First-principles data

With r2SCAN+SOC, we obtain for orthorhombic HfNbW2C4 (Cmmm) an atomic volume of 11 Å3/atom. With MACE-MPA-0 (machine-learned potential), we obtain for rhombohedral Mg2GeZn2O5 (R3m) an atomic volume of 13 Å3/atom. Calculations on Ru3Pt (Pm-3m) with HSEsol yield an atomic volume of 13 Å3/atom. With r2SCAN meta-GGA, we obtain for hexagonal SrPdCd (P-6m2) an atomic volume of 26 Å3/atom. With DFT (PBEsol), we obtain for tetragonal Ta3Nb4 (I4/mmm) (+0.75% (110) biaxial strain) an atomic volume of 18 Å3/atom. With HSE06 hybrid DFT, we obtain for monoclinic NbW4Mo (C2/m) (+3% strain applied along the [010] axis) an atomic volume of 16 Å3/atom. Calculations on WGe2 (I4/mmm) (+1.5% uniaxial strain along [100]) with r2SCAN meta-GGA yield an atomic volume of 15 Å3/atom. With HSE06 hybrid DFT, we obtain for cubic SrF2 (Fm-3m) an atomic volume of 16 Å3/atom. In the lab, SrF2 (Fm-3m) shows a volume of 16.26 Å³/atom (diffraction). Calculations on stannite Cu2ZnGeSe4 (I-42m) (+1% biaxial strain in the (001) plane) with r2SCAN meta-GGA yield an atomic volume of 22 Å3/atom. When unstrained Cu2ZnGeSe4 (I-42m) is measured, the volume is 21.73 Å³/atom (diffraction). Calculations on orthorhombic La2I5Br (Amm2) with HSE06+D3(BJ) yield an atomic volume of 36 Å3/atom. Calculations on HfZrRe4 (F-43m) with AM05 yield an atomic volume of 17 Å3/atom. Calculations on trigonal SrSc2HfO6 (P-3m1) with DFT-LDA yield an atomic volume of 13 Å3/atom. Calculations on trigonal MgZnInSn (P3m1) with r2SCAN meta-GGA yield an atomic volume of 24 Å3/atom. With revTPSS, we obtain for HfRhPt (P63/mmc) an atomic volume of 16 Å3/atom. With HSE06 hybrid DFT, we obtain for tetragonal ZnCuSnSiAs4 (I-4) an atomic volume of 23 Å3/atom. With PET-OMAD-S (machine-learned potential), we obtain for monoclinic TeO2 (C2) an atomic volume of 15 Å3/atom. Measurements on TeO2 (P41212) find a volume of 14.66 Å³/atom (diffraction).